First-principles data

| Crystal | Symmetry | Case | Method | ΔH_f [eV/atom] | observed |
|---|---|---|---|---|---|
| ZnFeGe | P4/nmm, No. 129 | - | r²SCAN+rVV10 | -0.01 | - |
| CuCs3OTe | P2_1/m, No. 11 | - | DFT (r2SCAN) | -1.16 | - |
| Fe3SiO5 | P-31m, No. 162 | - | r²SCAN+U | -1.84 | - |
| SnHfBa2O6 | P4/mmm, No. 123 | - | hybrid DFT (HSE06) | -2.86 | - |
| NiCaO2Cl | Cmcm, No. 63 | - | r²SCAN+U | -1.92 | - |
| RhTeCl | P2_1/m, No. 11 | - | r²SCAN+rVV10 | -0.70 | - |
| AuKTe2 | P4/mbm, No. 127 | - | r²SCAN+rVV10 | -0.58 | - |
| Cd2HgK3Sb3 | P-62m, No. 189 | - | HSEsol | -0.42 | - |
| BiAg3Cl6 | C2/m, No. 12 | - | DFT (r2SCAN) | -0.82 | - |
| ordered RaI0.5Br1.5 | Pmn2_1, No. 31 | - | r²SCAN+rVV10 | -2.41 | - |
| NiPd4Cu3 | Im-3m | no spin | DFT (r2SCAN) | -0.06 | - |
| LuScNi2 | Pmmn | - | DFT (r2SCAN) | -0.44 | - |
| PrPd4Zn2 | I4/mmm | - | DFT (r2SCAN) | -0.64 | - |
| S | P3_121, No. 152 | - | DFT (PBE) | 0.04 | S (β (monoclinic), P21/c): formation enthalpy 0.3 kJ/mol |
| CrBiS3 | Pnma, No. 62 | - | DFT (r2SCAN) | -0.74 | - |
| Al5Au2CuLa2 | Ibam, No. 72 | - | DFT (r2SCAN) | -0.68 | - |
| half-Heusler NiMnAs | - | - | DFT (PBE) | -0.21 | - |
| FeAgKTe2 | I-4m2, No. 119 | - | DFT (r2SCAN) | -0.45 | - |
| OsRe2LuSi2 | Amm2, No. 38 | - | DFT (PBEsol) | -0.51 | - |
| B2 TcTi | - | - | DFT (r2SCAN) | -0.53 | - |
| RhGe | P63/mmc | - | DFT (r2SCAN) | -0.48 | RhGe (Pnma): formation enthalpy -110 kJ/mol (by direct synthesis calorimetry) |
| GdRbTeS | Pmmn, No. 59 | - | hybrid DFT (HSE06) | -1.80 | - |
| Na2MnBi2 | Ibam | - | DFT (r2SCAN) | -0.21 | - |
| 1T-HfS2 | - | - | vdW-DF3-opt2 | -1.64 | - |
| FeZnO3 | R3, No. 146 | - | r²SCAN+U | -1.41 | - |
| LuFe4Al8 | I4/mmm | - | DFT (PBE) | -0.42 | - |
| BaYMn4P4 | P4/mmm | - | DFT (r2SCAN) | -0.97 | - |
| ReWSc | Imma, No. 74 | - | DFT (r2SCAN) | -0.19 | - |
| ThLiON | R-3m, No. 166 | - | DFT (r2SCAN) | -2.23 | - |
| UGeSe | P4/nmm | - | DFT (PBE) | -0.78 | - |
| CsNO2 | Amm2, No. 38 | - | r²SCANh | -0.96 | CsNO2 (Pm-3m): formation enthalpy -85 kcal/mol, or -0.921 eV/atom (298 K) |
| CrSeBr | F-43m, No. 216 | - | DFT (PBE) | -0.65 | - |